Computed values

| formula | symmetry | case | method | calculated E_gap [eV] | measured |
|---|---|---|---|---|---|
| Al2PAs | R3m | at 4 GPa | GGA-PBEsol | 1.15 | - |
| MgTaNbO6 | P-421m | -1.6% uniaxial strain along [001] | GGA-PBEsol | 2.47 | - |
| aluminum trichloride | C2/m | (001) plane strained biaxially by -1.5% | HSE06@PBE | 6.59 | - |
| HfZr2GeO8 | Pmm2 | - | mBJ | 2.24 | - |
| InGaS2 | - | 2D sheet | HSE06@PBE | 2.96 | - |
| rutile stannic oxide | - | - | GW (G₀W₀@PBE) | 2.07 | band gap 3.6 eV (300 K, optical) |
| cubic CaZrO3 | Pm-3m | - | HSE06@PBE | 5.20 | - |
| Sb2Te3 | R-3m | at 4.5 GPa | HSE06 | 0.00 | Sb2Te3 (R-3m) at ambient pressure: band gap 0.28 eV |
| rhombohedral BaTiO3 | R3m | -3.6% uniaxial strain along [1-100], other dimensions held | GGA-PBE | 2.33 | unstrained BaTiO3 (phase not stated): band gap 3.41 eV (polycrystal, thermal gap extrapolated to 0 K from high-temperature redox enthalpies, high-temperature equilibrium conductivity) |
| MgCd2ZnTe4 | I-4 | +1% (001) biaxial strain, out-of-plane dimension fixed | HSE06@PBE | 1.71 | - |
| CsSnBrI2 perovskite | P4/mmm | (001) plane strained biaxially by -1.5% | r²SCAN | 0.39 | unstrained CsSnBrI2 (phase not stated): optical gap 1.37 eV (Tauc plot) |
| lithia | Fm-3m | (001) plane strained biaxially by +1.2% | GW (G₀W₀@PBE) | 7.18 | unstrained Li2O (Fm-3m): band gap 8.0 eV |
| SnSi9 | I-4 | - | HSE06@PBE | 1.15 | - |
| rock-salt magnesia | - | (001) plane strained biaxially by -0.8% | GGA-PBE | 4.57 | unstrained MgO (Fm-3m): band gap 7.8 eV (direct) |
| yttrium orthoniobate | Cmmm | - | GGA-PBEsol | 2.30 | YNbO4 (C2/c): band gap 4.4 eV (transmittance) |
| ScPbSe2I | I-4m2 | - | HSEsol | 1.49 | - |